Computed values

Calculations on AgCuZnSiTeSe3 in P1 with GGA-PBEsol yield a hole conductivity effective mass (directional harmonic mean) of 0.235 mₑ, a GH of 22.76 GPa, a Young's modulus E in the Hill approximation of 60.89 GPa, a highest Gamma-point phonon wavenumber of the calculated cell of 369.7 cm-1, an energy relative to the composition-weighted average of AgCuZnSiSe4 and AgCuZnSiTe4 in their I-4 forms of 10.42 meV/atom and a Hill-averaged Poisson ratio of 0.338.
Calculations on RbAs in Cmcm with GGA-PBEsol yield a volume per atom of 34.2 Å3/atom. As measured, RbAs (P212121) has a volume of 34.27 Å³/atom (diffraction).
Calculations on Y2N in R-3m with r2SCAN+D3(BJ) yield a mean density of states in a window of roughly ±0.2 eV centred on EF of 0.885 states/eV per atom.
With HSE06+D3(BJ), we obtain for CCl2F2 (CFC-12) in Fdd2 a lowest zone-center optical phonon frequency (negative if imaginary) of 23.76 cm-1.
Calculations on RhGeO4 in Cmmm (+2% strain applied along the [010] axis) with GGA-PBEsol yield a calculated VBM–CBM gap of 0.00 eV.
Calculations on AuCuGa2O4 in P-6m2 with PET-MAD-S 1.6 (machine-learned potential) yield a bulk modulus B0 of 166 GPa.
With r²SCAN, we obtain for Ag5H4F in R-3m a formation enthalpy of 0.00 eV atom⁻¹.
Calculations on Sc2CoAg in P4/mmm with r²SCAN yield a volume per atom of 17.8 Å3/atom.